Computed values

Rh4 Ru1 in C2/m, No. 12 by TM → V/N 13.7 Å3/atom
orthorhombic LaTiO3 in Pnma by r²SCAN+D3(BJ)-ATM → V/N 12.2 Å3/atom; vs experiment: volume = 12.52 Å³/atom (diffraction)
Ag4 Be2 Ge1 Si1 Te8 in Amm2, No. 38 by PBEsol → V/N 27.7 Å3/atom
Ga1 Mg3 Pd1 in Pmmn, No. 59 by r2SCAN → V/N 18.8 Å3/atom
Fe8 Ni1 Pd1 Pt2 in C2/m, No. 12 by PBEsol → V/N 12.3 Å3/atom
Ba1 H4 S2 Sr3 in Cm, No. 8 by PBEsol → V/N 21.5 Å3/atom
As1 B2 P1 in P-4m2, No. 115 by optB88-vdW → V/N 12.8 Å3/atom
C1 N1 Ta4 in C2/m, No. 12 by PBEsol → V/N 13.4 Å3/atom
P1 Pt1 S1 in P2_13, No. 198 by PET-OMat-S (machine-learned potential) → V/N 16.8 Å3/atom
Fe2 S4 V1 in Pm, No. 6 by r2SCAN → V/N 15.8 Å3/atom
Al1 In1 O2 in I4mm, No. 107 by PBEsol → V/N 15.0 Å3/atom
Bi3 Sb1 Te6 in P2_1/m, No. 11 by r2SCAN → V/N 37.1 Å3/atom
Pd3 Se2 Te2 in Cm, No. 8 by PBEsol → V/N 20.8 Å3/atom
MgHg4SeTe4 in Imm2 by r2SCAN → V/N 33.7 Å3/atom
ScGaAlP3 in C222 by HSE06 → V/N 22.3 Å3/atom
Mo1 Se8 W2 Zr1 in Pmm2, No. 25 by r²SCAN+D3(BJ) → V/N 21.5 Å3/atom
WO3 (tungstic oxide) in R-3c, No. 167 by r2SCAN → V/N 13.1 Å3/atom; vs experiment: WO3 (P21/c): volume = 13.24 Å³/atom (diffraction)
FeCo3Ni8 in P-31m by MEAM (force field) → V/N 11.1 Å3/atom
Ag2 Cu2 Li1 Zn4 in Immm, No. 71 by r2SCAN → V/N 14.0 Å3/atom
L21 VNi2Ga by r2SCAN → V/N 11.8 Å3/atom; vs experiment: volume = 12.23 Å³/atom (diffraction)
Al2 Se1 Si1 in I-42d, No. 122 by PET-OMAD-S+D3(BJ) (machine-learned potential) → V/N 22.6 Å3/atom
Ag1 S1 Te1 Y1 in Cmm2, No. 35 by BEEF-vdW → V/N 26.1 Å3/atom
Pd6AuSb2 in C2/m by PET-OMat-S (machine-learned potential) → V/N 17.1 Å3/atom
In1 Sr1 Zn2 in R3m, No. 160 by PET-OMat-S (machine-learned potential) → V/N 25.9 Å3/atom